TiNbSi2 [Immm], +0.5% biaxial strain in the (001) plane
functional: GGA-PBE
volume per atom: 15.4 A^3/atom

sudovikovite (PtSe₂)
functional: r2SCAN+rVV10
volume per atom: 21.3 A^3/atom
experiment: volume 20.18 Å³/atom (diffraction)

Bi₂Te₃ [R3̄m], biaxial ε_∥ = -0.75%, (0001) plane
functional: DFT-LDA
volume per atom: 32.9 A^3/atom
experiment: unstrained Bi2Te3 (R-3m): volume 33.87 Å³/atom (diffraction)

vacancy-ordered double perovskite SnCs₂I₆, biaxial ε_∥ = -3%, (001) plane
functional: PET-MAD-S 1.6+D3(BJ) (machine-learned potential)
volume per atom: 41.6 A^3/atom
experiment: unstrained SnCs2I6 (Fm-3m): volume 43.67 Å³/atom (293 K, diffraction)

IrCu [P4/mmm]
functional: PET-OMat-S (machine-learned potential)
volume per atom: 13.4 A^3/atom

Al3As2Sb [I-4m2]
functional: GGA-PBE
volume per atom: 25.6 A^3/atom

hexagonal WC [P-6m2], -1.5% biaxial strain in the (0001) plane
functional: r²SCAN
volume per atom: 10.1 A^3/atom
experiment: unstrained WC (P-6m2): volume 10.38 Å³/atom (300 K, diffraction)

HgZn2S2Se [P3m1]
functional: Stillinger-Weber (force field)
volume per atom: 22.6 A^3/atom

Bi2Sb4Se2Te7 [C2/m]
functional: PBE+D3(BJ)
volume per atom: 30.8 A^3/atom

ZnPtNbY [Pm]
functional: GGA-PBE
volume per atom: 19.5 A^3/atom

AlMg₁₀As [Amm2], uniaxially strained by +1.2% along [010]
functional: GGA-PBEsol
volume per atom: 21.3 A^3/atom

In₂Ni₃Sb₂ [C2/m]
functional: GGA-PBEsol
volume per atom: 17.7 A^3/atom

2H-CuYO₂ [P6₃/mmc], pressurized to 6 GPa
functional: DFT-LDA
volume per atom: 14.1 A^3/atom

A15 AuTi₃, biaxial ε_∥ = +0.8%, (001) plane
functional: PET-MAD-S 1.6 (machine-learned potential)
volume per atom: 16.8 A^3/atom
experiment: unstrained AuTi3 (Pm-3n): volume 16.54 Å³/atom (diffraction)

TaWO₄ [I4̄m2], at 12 GPa, starting from the I4̄m2 structure
functional: GGA-PBEsol
volume per atom: 10.6 A^3/atom

ZnMn₃ [I4/mmm]
functional: PET-OMat-S (machine-learned potential)
volume per atom: 12.4 A^3/atom